According to DFT-PBEsol, Sr2ZrPbO6 (space group P4mm) (remark: doubtful) has a hole mass (harmonic mean over directions) of 1.775 m_e. At the DFT-r2SCAN level, TaKS3 (space group R3m, rhombohedral) shows a volume of 23 Å³/atom. At the PET-OMat-S (machine-learned potential) level, zinc blende silver chloride shows an energy relative to the Cmcm structure of -57.83 meV/atom. According to EAM (force field), W3Ag (space group P2/m) has a bulk modulus of 263 GPa. At the DFT-PBEsol level, Al5Rh4Co (space group P4/m, tetragonal) (at 10 GPa) shows a change in volume of -4.254 %. According to revPBE, RhRu (space group Cmmm, orthorhombic) (with the lattice vectors of RuAg) has a density of states within about 0.2 eV of the Fermi level of 1.737 states/eV per atom, a mean Fermi velocity of 4.081 10⁵ m/s, a spin polarisation near the Fermi level of -9.74 % and a largest spin moment on one atom of 0.611 μB. At the MS2 level, tin telluride (SnTe) (space group Pm-3m, cubic) (remark: doubtful: it includes the strain energy of another functional's geometry) shows an energy relative to the rocksalt structure of 204.4 meV/atom. At the DFT (LDA) level, InSc2N3 (space group C2/m, monoclinic) shows a mean distance from the In site to its 6 nearest neighbours of 2.287 Å. According to PET-OMAD-S (machine-learned potential), Ge3N4 (space group P31c) (-1% biaxial strain in the (10-10) plane) has a volume of 12 Å³/atom. According to DFT (LDA), wurtzite gallium nitride (space group P6_3mc, hexagonal) (at 1.5 GPa) has a volume of 11 Å³/atom. When GaN (P63mc) at ambient pressure is measured, the volume is 11.52 Å³/atom (diffraction). According to DFT (LDA), Re2K3OBr10 (space group I4/mmm, tetragonal) has a density of states within about 0.4 eV of the Fermi level of 0.454 states/eV per atom, a spin polarisation near the Fermi level of -21.14 % and a largest spin moment on one atom of 0.794 μB. According to DFT-r2SCAN, alpha-quartz GeO2 (space group P3221) has a computed band gap of 4.1 eV. In the lab, it shows a band gap of 6.6 eV (hexagonal, quartz type). At the DFT-HSE06 level, cesium lead chloride (CsPbCl3) (space group Amm2, orthorhombic) shows a computed band gap of 3.2 eV. According to SevenNet-l3i5 (machine-learned potential), Zr2BiKO6 (space group Amm2, orthorhombic) has a lowest optical phonon at the zone centre (negative if imaginary) of -27.62 cm⁻¹. According to DFT-r2SCAN, SnZrGeSi3N8 (space group R3m, rhombohedral) (uniaxial [0001] strain of +1.2%) has a hole mass (harmonic mean over directions) of 0.435 m_e, an energy relative to the unstrained cell of 1.459 meV/atom and a uniaxial stress, positive in tension of 3.948 GPa. At the DFT-PBEsol level, La2FeAlO6 (space group R-3) (-0.5% biaxial strain in the (0001) plane) shows a computed band gap of 0.0 eV. According to PET-OMat-S (machine-learned potential), AuSbSn2 (space group P-3m1, trigonal) has an elastic constant C44 of 13.07 GPa, a Poisson's ratio (Hill average) of 0.419, a longitudinal speed of sound in a polycrystal of 2.379 km/s, a transverse speed of sound in a polycrystal of 0.888 km/s and an elastic Debye temperature of 99.25 K. At the DFT-r2SCAN level, Mn2SeSO8 (space group Amm2, orthorhombic) (alternating spin-up and spin-down (100) planes) shows a largest spin moment on one atom of 4.562 μB and an energy relative to the ferromagnetic start of -16.64 meV per Mn atom. According to DFT-HSE06, a 2D slab of GaSbSe2Te has a computed band gap of 0.5 eV. According to DFT-PBEsol, tetragonal WSi2 (space group I4/mmm) has a lattice constant a of 3.204 Å, a lattice constant c of 7.820 Å, a density of 9.930 g/cm³, a mean distance to the nearest neighbour of 2.596 Å, a shortest distance from W to its first shell of neighbours of 2.609 Å and a longest distance from W to its first shell of neighbours of 2.615 Å. As measured, WSi2 (I4/mmm) has a = 3.212, c = 7.88 Å (tetragonal) and a density of 9.9 g/cm³ (C11b). At the MACE-MPA-0 (machine-learned potential) level, Co3Ta3Ge2Si (space group P-6, hexagonal) shows a volume of 14 Å³/atom. At the optB86b-vdW level, CuPt-ordered GaInAs2 shows a computed band gap of 0.0 eV. As measured, Ga0.5In0.5As (alloy, F-43m) has a band gap of 0.75 eV. According to r²SCAN+D3(BJ), BrF3 (space group Cmc21) (+1% biaxial strain in the (001) plane, other dimensions held) has a computed smallest direct gap of 2.748 eV. According to DFT-PBE, L12 Ni3Fe (space group Pm-3m) has a magnetic moment of 1.2 μB/atom. Experimentally, it has a saturation moment per atom of 1.183 μB (magnetic induction).